Computed values

T′-Ni3La4O8, -1% isotropic strain within the (001) plane by GGA-PBE -> atomic volume 14 Å3/atom [experimental value: unstrained Ni3La4O8 (I4/mmm): volume = 13.72 Å³/atom (diffraction)]
NiFeMn (No. 107), ε_[001] = +1.5%, uniaxial by PET-OMat-S (machine-learned potential) (remark: not the ground state) -> energy relative to the unstrained structure 1.083 meV/atom, uniaxial stress σ (positive in tension) 2.396 GPa
w-BN (P63mc), +1.6% biaxial strain in the (11-20) plane, other dimensions held by vdW-DF-cx -> effective mass of electrons 0.42 m0
TaNbP2 (Imm2), +1.2% biaxial strain in the (010) plane by r²SCAN -> lowest zone-centre optic mode frequency (negative when imaginary) 156.8 1/cm
WO2 (No. 154), under an applied pressure of 9 GPa by PET-OMAD-S (machine-learned potential) -> atomic volume 10 Å3/atom [experimental value: WO2 (P21/c) at ambient pressure: volume = 11.09 Å³/atom (diffraction)]
SnNiMn5Ge (No. 38) by GGA-PBE -> mean density of states in a window of roughly ±0.2 eV centred on EF 0.847 states/eV per atom, spin polarization near the Fermi level 7.89 %, largest local magnetic moment (spin contribution) 2.039 μB
CSi3O8 (No. 5) by GGA-PBE -> atomic volume 12 Å3/atom
Ta4WTiC6 (C2/m) by r²SCAN -> cell parameter a 5.425 Å, cell parameter along the b axis 9.397 Å, lattice parameter c 5.425 Å, volumetric mass density 13.09 g/cm3, average distance from each atom to its closest neighbor 2.200 Å, β angle of the conventional unit cell 109.5 deg
VWS2Se2 (No. 156), +2.4% isotropic strain within the (0001) plane by rev-vdW-DF2 -> atomic volume 20 Å3/atom
Y2Rb3P3 (No. 166) by GGA-PBEsol -> heat of formation -0.4 eV per atom
Mg4CdO5 (I4/m) by MACE-MPA-0 (machine-learned potential) -> lowest zone-centre optic mode frequency (negative when imaginary) 152.4 1/cm
Zr2CTl (P63/mmc), on the lattice of Zr2CSn by GGA-PBE -> mean density of states in a window of roughly ±0.2 eV centred on EF 0.311 states/eV per atom
zeta′-SnAu5 by DFT-LDA -> mean density of states in a window of roughly ±0.2 eV centred on EF 0.261 states/eV per atom
CuCoNb (No. 74), +1.6% isotropic strain within the (001) plane by GGA-PBEsol -> mean density of states in a window of roughly ±0.2 eV centred on EF 1.289 states/eV per atom, spin polarization near the Fermi level 5.51 %, largest local magnetic moment (spin contribution) 0.256 μB, energy relative to the unstrained structure 5.976 meV/atom, direction-averaged in-plane stress σip (positive for tension) 4.581 GPa
Ir11Ni (P-6m2), -1.2% uniaxial strain along [1-100] by optB88-vdW -> calculated bandgap 0.0 eV
B2 AgSc (No. 221) by r2SCAN+SOC -> calculated bandgap 0.0 eV
Zr2TeS2Se, sheet, on the lattice of Sn2TeS2Se by HSE (remark: doubtful: the step to a band edge, which was taken from another method's bands, may not hold here) -> EA 4.9 eV
Sn3Mg2O5 (No. 119) by MACE-MPA-0 (machine-learned potential) (remark: without LO-TO splitting) -> ω_max(Γ) 543 1/cm
MnTiBa2O6 (No. 225) by GGA-PBEsol (remark: not the ground state) -> heat of formation -2.8 eV per atom
TiRuV4W2O20 (Pm) by DFT-LDA (remark: doubtful: the gap is so narrow that the bands may be crossed or inverted) -> calculated minimum direct band gap 0.181 eV
ScInO3 (No. 161) by GGA-PBE -> directionally averaged hole effective mass (harmonic mean) 1.805 m0, Voigt–Reuss–Hill shear modulus 67.73 GPa, VRH Young's modulus 178.2 GPa, single-crystal elastic constant C11 275.1 GPa, single-crystal elastic constant C12 138.4 GPa
CSi3 (P-4m2) by GFN1-xTB (tight binding) -> lowest zone-centre optic mode frequency (negative when imaginary) 181.0 1/cm
InSe, isolated sheet by GGA-PBEsol -> cell parameter a 4.003 Å, cell parameter along the b axis 11.04 Å, average distance from each atom to its closest neighbor 2.644 Å, z_max − z_min of the atomic positions 3.376 Å
HfCuPbO4 (No. 107), cell parameters taken from BaCuHfO4 by GGA-PBEsol -> average distance from each atom to its closest neighbor 2.085 Å, mean bond length between the Pb site and its 8 nearest neighbours 2.781 Å
Sn3Se4S2, isolated sheet, in-plane uniaxial ε = -1%, ⊥ shortest lattice translation by r²SCAN -> effective mass of electrons 0.34 m0
BaFBr (No. 129), cell parameters taken from BaFCl by PBEsol+D3 -> effective mass of electrons 0.50 m0
ZrN (No. 194) by GGA-PBEsol (remark: without LO-TO splitting) -> ω_max(Γ) 642 1/cm
IrMgBa2O6 (No. 225), cell parameters taken from Sr2MgIrO6 by GGA-PBE -> mean density of states in a window of roughly ±0.2 eV centred on EF 0.421 states/eV per atom, spin polarization near the Fermi level 21.40 %, largest local magnetic moment (spin contribution) 1.171 μB
MnMgCl4, isolated sheet by PW91 -> ionization energy 6.4 eV
ordered Hg0.5Zn0.5S (No. 156), +1.6% isotropic strain within the (0001) plane by Stillinger-Weber (force field) -> atomic volume 23 Å3/atom
GaIn3Se3S (No. 156), +3% isotropic strain within the (0001) plane by DFT-LDA -> energy relative to the unstrained structure 12.52 meV/atom, direction-averaged in-plane stress σip (positive for tension) 2.423 GPa
GeSi3C3Sn (No. 6) by GGA-PBEsol -> cell parameter a 5.991 Å, cell parameter along the b axis 3.261 Å, lattice parameter c 6.476 Å, volumetric mass density 4.304 g/cm3, average distance from each atom to its closest neighbor 1.957 Å, β angle of the conventional unit cell 108.2 deg